First-principles data

[r2SCAN+D3(BJ)] Pt₃SSe₅ [R3, No. 146], Bi substituting for Se (site 2 of 3), Bi doping level: 20%: density of states within about 0.4 eV of the Fermi level = 0.273 states/eV per atom
[PBEsol] MoTiC [P3m1, No. 156], (112̄0) surface plane, 7.5 Å thick film: work function = 3.6 eV
[PBEsol] 6H-zinc sulphide [P6₃mc, No. 186], (101̄0) surface plane, 7.7 Å thick film: surface energy = 0.9 J/m2
[PBE] WPO₅ [P4/nmm, No. 129] (remark: doubtful: it includes the strain energy of another functional's geometry): formation energy = -2.0 eV/atom
[r2SCAN] HfTiTa4Nb2C8 [P-1]: formation energy = -0.8 eV/atom
[PBE] WZ indium phosphide, (112̄0) surface plane, 8.4 Å thick film: computed smallest direct gap = 1.446 eV; vs experimental value: InP (P63mc): band gap 1.42 eV (nanostructure, 300 K, photoluminescence)
[PBEsol] In5P4Sb [R3m], (11-20) surface, 8.5 Å film: mean distance to the nearest neighbour = 2.555 Å, distance between the film's outermost nuclei = 7.809 Å, shortest distance between two atoms = 2.514 Å
[LDA] VScC₂ [R3̄m, No. 166], Ti substituting for Sc, Ti doping level: 25%: density of states within about 0.4 eV of the Fermi level = 0.306 states/eV per atom
[PBE] MoWO6 [P4mm], neutral W vacancy, 32-atom cell: net spin moment of the cell = 0.005 μB, largest spin moment on one atom = 0.002 μB
[PET-OMat-S (machine-learned potential)] ZrTiSi2 [Pmc21] (remark: without LO-TO splitting): highest zone-center phonon frequency = 416 cm-1
[PBE+D3(BJ)] Al₂SrSi₂ [P3̄m1, No. 164], neutral vacancy on the Al sublattice, periodic cell with 30 atoms: density of states within about 0.4 eV of the Fermi level = 0.285 states/eV per atom
[PBEsol] Al₂PSb [R3m, No. 160], (112̄0) surface plane, 18.5 Å thick film: ionization energy = 4.7 eV
[HSE06] NbVO5 [Cm], (010) surface, 5.6 Å film: computed band gap = 3.1 eV
[PBEsol] Te₂S [C2, No. 5], As substituting for Te, 1 in every 16 substituted: substitution energy = 0.2 eV
[MACE-MPA-0 (machine-learned potential)] AgNi₂Te₄ [Fd3̄m, No. 227]: formation energy = -0.2 eV/atom
[SCAN] CaPb [P4/mmm]: volume = 29 Å³/atom
[RPBE] scandium aluminate (ScAlO₃) [R3c, No. 161], (112̄0) surface plane, 10.1 Å thick film: electron affinity = 2.5 eV
[PBE] NbTa₂CN₂ [Amm2, No. 38], (010) surface plane, 13.8 Å thick film: work function = 4.5 eV
[PBE] ZnLaSbO [P4/nmm, No. 129], S substituting for O, 1 in every 8 substituted: lattice constant a = 4.306 Å, lattice constant c = 9.652 Å, mean distance from the doped site to its 4 nearest neighbours = 2.682 Å, change in volume per atom = 2.906 %
[r2SCAN] Nb₂CN [Pm, No. 6], Ta substituting for Nb (site 5 of 8), 1 in every 16 substituted: change in volume per atom = -0.164 %
[LDA] Sb₂SeSTe [P2/m, No. 10], free-standing 2D crystal, 3-layer: ionization energy = 5.3 eV
[PBE] GeSiO₄ [Cmmm, No. 65], (010) surface plane, 6.1 Å thick film: computed band gap = 2.6 eV
[LDA] manganese phosphorus triselenide (MnPSe₃) [R3̄, No. 148], free-standing 2D crystal, 1 ML (remark: not the ground state): density of states within about 0.2 eV of the Fermi level = 0.398 states/eV per atom, spin polarisation near the Fermi level = 41.61 %, largest spin moment on one atom = 4.245 μB
[PBEsol] ScAuO₂ [P6₃/mmc, No. 194], (101̄0) surface plane, 11.2 Å thick film: computed smallest direct gap = 1.977 eV
[r2SCAN] ThSiO4 [I41/amd]: volume = 13 Å³/atom; vs experimental value: volume 13.45 Å³/atom (diffraction)
[optB88-vdW] Ba₂Si₃Ge [Imm2, No. 44]: density of states within about 0.4 eV of the Fermi level = 0.334 states/eV per atom
[AM05] BiAuTe₄ [P2/m, No. 10]: density of states within about 0.2 eV of the Fermi level = 0.384 states/eV per atom
[PBE] AlGa₃In₃BN₈ [Cm, No. 8]: hole mass (harmonic mean over directions) = 0.321 m_e
[PBE] Si3Ge3N8 [Pm], neutral Si vacancy (site 2 of 3), 28-atom cell: net spin moment of the cell = 4.001 μB, largest spin moment on one atom = 0.631 μB
[LDA] ThCr2Si2-type Pd₂BaAs₂ [I4/mmm, No. 139], (100) surface plane, 6.7 Å thick film (remark: doubtful: it includes the strain energy of another functional's geometry): surface energy = 1.0 J/m2
[AM05] Ge₂Sc₂S₅ [P3̄m1, No. 164], free-standing 2D crystal, 1 ML: ionization energy = 5.9 eV
[HSE06@PBE] AlGaSe₃ [Cm, No. 8], (010) surface plane, 3.8 Å thick film: computed smallest direct gap = 1.811 eV